Simulation summary

Na2Se4TaTl (space group I-42m); TM; atomic volume 26.6 A^3/atom
AsCl4FFr2O (space group I4mm), uniaxial [001] strain of -0.8%; HSEsol; atomic volume 28.1 A^3/atom
BaIr2P2 (space group I4/mmm); SCAN+rVV10; atomic volume 19.4 A^3/atom; vs experimental value: volume 19.58 Å³/atom (diffraction)
ordered PdS0.5Se0.5 (space group P-4m2); r²SCAN; atomic volume 20.3 A^3/atom
bismuth selenide chloride (space group Pmmn); rVV10; atomic volume 30.6 A^3/atom
AcAg2BS4 (space group I222); HSE06 (remark: doubtful); atomic volume 20.1 A^3/atom
strontium dioxide (space group Cmcm); r2SCAN+D3(BJ); atomic volume 17.1 A^3/atom; vs experimental value: SrO2 (I4/mmm): volume 13.76 Å³/atom (diffraction)
ferroelectric LiTaO3 (space group R3c), +4.5% biaxial strain in the (0001) plane; PBEsol; atomic volume 11.2 A^3/atom; vs experimental value: unstrained LiTaO3 (R3c): volume 10.56 Å³/atom (diffraction)
ordered In0.5Ga0.5As0.5P0.5 (space group P-4m2), uniaxial [001] strain of -0.75%; HISS; atomic volume 23.7 A^3/atom
BiNa2O4Y (space group P2/m); HSE06; atomic volume 14.4 A^3/atom
ordered Ba0.5Sr0.5Au2O2 (space group I-4m2); MACE-MPA-0 (machine-learned potential); atomic volume 18.5 A^3/atom
Ba2BiBrCa2Te2 (space group I4/mmm); r2SCAN+D4+SOC; atomic volume 38.4 A^3/atom
CSnSr (space group P4/nmm); HSE12s; atomic volume 23.2 A^3/atom
sodium sulfhydrate (space group P2_1/m); r²SCAN; atomic volume 16.8 A^3/atom
Ba2NF (space group R-3m), +0.8% biaxial strain in the (0001) plane; optB88-vdW; atomic volume 23.0 A^3/atom
Ag2CaGe2 (space group I4/mmm), uniaxial [110] strain of +1%; PBEsol; atomic volume 19.9 A^3/atom; vs experimental value: unstrained Ag2CaGe2 (I4/mmm): volume 20.49 Å³/atom (diffraction)
InO4W (space group Cmmm), under biaxial strain of +3% in the (001) plane; PET-MAD-S 1.6 (machine-learned potential); atomic volume 12.4 A^3/atom
NbPt2 (space group Immm), under biaxial strain of +0.8% in the (001) plane; r2SCAN+SOC; atomic volume 15.9 A^3/atom; vs experimental value: unstrained NbPt2 (Immm): volume 15.60 Å³/atom (diffraction)
Ca2FeO3 (space group Immm); PBEsol (remark: not the ground state; doubtful: it relaxed to a cell whose proportions differ from the given one's by over 8%); atomic volume 12.1 A^3/atom
MoSTe (space group Cm), +3% uniaxial strain along [010]; r2SCAN+rVV10; atomic volume 22.6 A^3/atom
ordered Ba0.5Sr0.5Ag2S2 (space group C2/m); PBEsol; atomic volume 22.1 A^3/atom
Ti2Pt2NiCuZn2 (space group P-4m2); vdW-DF3-opt1; atomic volume 13.8 A^3/atom
Ba2O6RuSc (space group Fm-3m); SevenNet-0 (machine-learned potential) (remark: not the ground state); atomic volume 13.9 A^3/atom
SnGeSi6 (space group Cm); GFN1-xTB (tight binding); atomic volume 23.2 A^3/atom